First-principles data

compound, space group, functional, mean atomic volume [A^3/atom], expt.
orthorhombic W5Al, Cmmm, revTPSS, 15.5, -
monoclinic Ag2HgGeSe2S2, C2, r2SCAN, 24.6, -
rhombohedral Ho3S2, R-3m, r2SCAN, 23.4, -
tetragonal BeInAlTe4, I-4, r2SCAN, 30.9, -
hexagonal ordered GaTe0.5Se0.5, P-6m2, r²SCAN+rVV10, 27.3, -
rhombohedral Li3YS3, R-3, r2SCAN, 19.3, -
hexagonal Ti3C2S, P63/mmc, r²SCAN+rVV10, 11.6, -
La2W2O9, P21/c, r2SCAN, 13.3, "La2W2O9 (P-1): volume 13.37 Å³/atom (293 K, diffraction)"
hexagonal ZrMoP, P-62m, r2SCAN, 16.0, -
monoclinic LaSbS3, P21/c, HSE06+D3, 23.9, -
tetragonal CsMgP, P4/nmm, HSEsol, 28.1, -
Sc3Te2S2, C2/m, r2SCAN, 23.9, -